Ca3PSb in Pmmn | r2SCAN | E_onset (α = 10 μm⁻¹): 1.960 eV | reflectance (589 nm): 35.30 % | index of refraction at 589 nm: 3.778 | absorption index k at 589 nm: 0.725 | index of refraction at 193 nm: 1.314 | absorption index k at 193 nm: 1.775
orthorhombic AgCNS | r2SCAN | E_onset (α = 10 μm⁻¹): 3.853 eV | reflectance (589 nm): 13.48 % | index of refraction at 589 nm: 2.160 | absorption index k at 589 nm: 0.000 | index of refraction at 193 nm: 1.669 | absorption index k at 193 nm: 0.973
Zn3Se2Te in I-4m2, uniaxial strain ε = +2% along [100] | PBEsol | E_onset (α = 10 μm⁻¹): 2.456 eV | reflectance (589 nm): 28.36 % | index of refraction at 589 nm: 3.257 | absorption index k at 589 nm: 0.252 | index of refraction at 193 nm: 1.810 | absorption index k at 193 nm: 2.283
silicon carbide (SiC) in P3m1, uniaxial strain ε = -1% along [1-100] | PBEsol | E_onset (α = 10 μm⁻¹): 4.480 eV | reflectance (589 nm): 22.94 % | index of refraction at 589 nm: 2.839 | absorption index k at 589 nm: 0.000 | index of refraction at 193 nm: 3.998 | absorption index k at 193 nm: 2.022 [experiment: unstrained SiC (α, P63mc): refractive index 2.63]
magnesium metavanadate (MgV2O6) in C2/m | MVS | E_onset (α = 10 μm⁻¹): 3.489 eV | reflectance (589 nm): 15.07 % | index of refraction at 589 nm: 2.269 | absorption index k at 589 nm: 0.000 | index of refraction at 193 nm: 1.852 | absorption index k at 193 nm: 1.243
Cu2CdSiTe4 in Fmm2 | TM | E_onset (α = 10 μm⁻¹): 1.545 eV | reflectance (589 nm): 33.48 % | index of refraction at 589 nm: 3.522 | absorption index k at 589 nm: 0.854 | index of refraction at 193 nm: 1.563 | absorption index k at 193 nm: 2.327
potassium hexabromostannate (K2SnBr6) in I4/m | HSE06 | E_onset (α = 10 μm⁻¹): 3.778 eV | reflectance (589 nm): 9.018 % | index of refraction at 589 nm: 1.858 | absorption index k at 589 nm: 0.000 | index of refraction at 193 nm: 2.787 | absorption index k at 193 nm: 0.570
Al2PN in Amm2 | mTASK | E_onset (α = 10 μm⁻¹): 3.602 eV | reflectance (589 nm): 20.84 % | index of refraction at 589 nm: 2.659 | absorption index k at 589 nm: 0.217 | index of refraction at 193 nm: 3.064 | absorption index k at 193 nm: 1.640
Sb2S3 in Fddd | PBEsol | E_onset (α = 10 μm⁻¹): 0.795 eV | reflectance (589 nm): 47.09 % | index of refraction at 589 nm: 4.431 | absorption index k at 589 nm: 2.001 | index of refraction at 193 nm: 0.980 | absorption index k at 193 nm: 1.632 [experiment: Sb2S3 (amorphous): refractive index 3.148 (at 633 nm, ellipsometry)]
sulfur trioxide (SO3) in P2_1/c | HSE06+D3(BJ) | E_onset (α = 10 μm⁻¹): 8.485 eV | reflectance (589 nm): 5.785 % | index of refraction at 589 nm: 1.633 | absorption index k at 589 nm: 0.000 | index of refraction at 193 nm: 1.801 | absorption index k at 193 nm: 0.000
Cu2AlBS4 in Aem2 | vdW-DF-cx | E_onset (α = 10 μm⁻¹): 2.404 eV | reflectance (589 nm): 30.25 % | index of refraction at 589 nm: 3.440 | absorption index k at 589 nm: 0.127 | index of refraction at 193 nm: 2.820 | absorption index k at 193 nm: 1.973
Li2CdSiS2Se2 in Pm | BEEF-vdW | E_onset (α = 10 μm⁻¹): 2.990 eV | reflectance (589 nm): 20.27 % | index of refraction at 589 nm: 2.637 | absorption index k at 589 nm: 0.025 | index of refraction at 193 nm: 2.389 | absorption index k at 193 nm: 1.307
LaAlTiO5 in C2/c, using the LaAlSiO5 cell parameters | HSE06 | E_onset (α = 10 μm⁻¹): 6.260 eV | reflectance (589 nm): 11.25 % | index of refraction at 589 nm: 2.010 | absorption index k at 589 nm: 0.000 | index of refraction at 193 nm: 2.755 | absorption index k at 193 nm: 0.227
ScCsSe2O8 in P-3m1, on the lattice of ScTlSe2O8 | DD-RSH-CAM | E_onset (α = 10 μm⁻¹): 9.310 eV | reflectance (589 nm): 4.866 % | index of refraction at 589 nm: 1.566 | absorption index k at 589 nm: 0.000 | index of refraction at 193 nm: 1.679 | absorption index k at 193 nm: 0.000
Mg5HgS4Se2 in P3m1 | HSE06 | E_onset (α = 10 μm⁻¹): 4.284 eV | reflectance (589 nm): 14.59 % | index of refraction at 589 nm: 2.236 | absorption index k at 589 nm: 0.001 | index of refraction at 193 nm: 2.833 | absorption index k at 193 nm: 0.924
Ga6As3P2Sb in Cm, +3% uniaxial strain along [001] | LC-ωPBE | E_onset (α = 10 μm⁻¹): 5.629 eV | reflectance (589 nm): 20.40 % | index of refraction at 193 nm: 4.204 | absorption index k at 193 nm: 1.120
rhombohedral lanthanum aluminate, applied [0001]–[11-20] shear of +3% | HSE12s | E_onset (α = 10 μm⁻¹): 6.460 eV | reflectance (589 nm): 11.38 % | index of refraction at 589 nm: 2.018 | absorption index k at 589 nm: 0.000 | index of refraction at 193 nm: 2.689 | absorption index k at 193 nm: 0.115 [experiment: unstrained LaAlO3 (R-3c): refractive index 2 (at 1240 nm, spectroscopic ellipsometry)]
ordered W0.75Mo0.25O3 in I4mm, uniaxial strain ε = -1.2% along [100] | PBEsol | E_onset (α = 10 μm⁻¹): 1.935 eV | reflectance (589 nm): 21.50 % | index of refraction at 589 nm: 2.611 | index of refraction at 193 nm: 1.510 | absorption index k at 193 nm: 0.775
Cu2C2N2TeSe in P3m1 | HLE16 | E_onset (α = 10 μm⁻¹): 3.506 eV | reflectance (589 nm): 13.29 % | index of refraction at 589 nm: 2.148 | absorption index k at 589 nm: 0.000 | index of refraction at 193 nm: 1.780 | absorption index k at 193 nm: 1.011
PbGe3Te4 in R3m, at a pressure of 1 GPa | PBEsol0 | E_onset (α = 10 μm⁻¹): 1.899 eV | reflectance (589 nm): 53.64 % | index of refraction at 589 nm: 6.227 | absorption index k at 589 nm: 1.224 | index of refraction at 193 nm: 1.226 | absorption index k at 193 nm: 2.270
La6IrO12 in R-3, +1% biaxial strain in the (0001) plane | HSE06 (remark: doubtful: the run may have ended in a false, metastable or unconverged electronic or spin state) | E_onset (α = 10 μm⁻¹): 1.599 eV | reflectance (589 nm): 20.03 % | index of refraction at 589 nm: 1.989 | absorption index k at 589 nm: 1.007 | index of refraction at 193 nm: 2.465 | absorption index k at 193 nm: 0.923
perovskite zinc metagermanate in Pnma | r2SCAN+D3(BJ) | E_onset (α = 10 μm⁻¹): 4.333 eV | reflectance (589 nm): 12.48 % | index of refraction at 589 nm: 2.092 | absorption index k at 589 nm: 0.000 | index of refraction at 193 nm: 2.389 | absorption index k at 193 nm: 0.512
carbon dioxide (CO2) in P4_2/mnm, at a pressure of 4 GPa | MVS | E_onset (α = 10 μm⁻¹): 8.897 eV | reflectance (589 nm): 5.071 % | index of refraction at 589 nm: 1.581 | absorption index k at 589 nm: 0.000 | index of refraction at 193 nm: 1.772 | absorption index k at 193 nm: 0.000 [experiment: CO2 (solid, Pa-3) at ambient pressure: refractive index 1.41 (at 589 nm)]
alpha-quartz silica in P3_221, applied [11-20]–[0001] shear of +3.6% | PBEsol | E_onset (α = 10 μm⁻¹): 7.510 eV | reflectance (589 nm): 5.394 % | index of refraction at 589 nm: 1.605 | absorption index k at 589 nm: 0.000 | index of refraction at 193 nm: 1.813 | absorption index k at 193 nm: 0.002 [experiment: unstrained SiO2 (quartz, P3121): refractive index 1.54 (at 633 nm)]
TiRuFeGe in F-43m | SCAN+rVV10 | E_onset (α = 10 μm⁻¹): 1.453 eV | reflectance (589 nm): 54.27 % | index of refraction at 589 nm: 6.139 | absorption index k at 589 nm: 1.650 | index of refraction at 193 nm: 1.548 | absorption index k at 193 nm: 2.337
ordered CsEuP0.5As0.5 in P4mm | r2SCAN | E_onset (α = 10 μm⁻¹): 2.360 eV | reflectance (589 nm): 23.11 % | index of refraction at 589 nm: 2.803 | absorption index k at 589 nm: 0.345 | index of refraction at 193 nm: 1.168 | absorption index k at 193 nm: 1.044
MgAsP in C222, +2.25% shear strain between [001] and [010] | DSH | E_onset (α = 10 μm⁻¹): 2.745 eV | reflectance (589 nm): 29.62 % | index of refraction at 589 nm: 3.388 | absorption index k at 589 nm: 0.057 | index of refraction at 193 nm: 1.912 | absorption index k at 193 nm: 2.420
HfNb2WO10 in P4, at 10 GPa | PBEsol | E_onset (α = 10 μm⁻¹): 3.567 eV | reflectance (589 nm): 20.21 % | index of refraction at 589 nm: 2.634 | absorption index k at 589 nm: 0.002 | index of refraction at 193 nm: 1.984 | absorption index k at 193 nm: 1.212
TlCuSe in P6_3/mmc, using the KCuSe cell parameters | r2SCAN | E_onset (α = 10 μm⁻¹): 1.801 eV | reflectance (589 nm): 39.61 % | index of refraction at 589 nm: 4.215 | absorption index k at 589 nm: 0.848 | index of refraction at 193 nm: 1.411 | absorption index k at 193 nm: 1.896
ordered K2Na0.5Li0.5BP2 in Cm, at a pressure of 2 GPa | HSE06 | E_onset (α = 10 μm⁻¹): 3.001 eV | reflectance (589 nm): 18.15 % | index of refraction at 589 nm: 2.484 | absorption index k at 589 nm: 0.000 | index of refraction at 193 nm: 1.854 | absorption index k at 193 nm: 1.220
ytterbium(II) iodide (YbI2) in Pnnm, applied [001]–[100] shear of +3.6% | r2SCAN | E_onset (α = 10 μm⁻¹): 5.010 eV | reflectance (589 nm): 11.69 % | index of refraction at 589 nm: 2.039 | absorption index k at 589 nm: 0.000 | index of refraction at 193 nm: 2.567 | absorption index k at 193 nm: 1.473
SrSbO3 in C2/m | TASK | E_onset (α = 10 μm⁻¹): 2.513 eV | reflectance (589 nm): 18.74 % | index of refraction at 589 nm: 2.527 | absorption index k at 589 nm: 0.000 | index of refraction at 193 nm: 1.782 | absorption index k at 193 nm: 0.532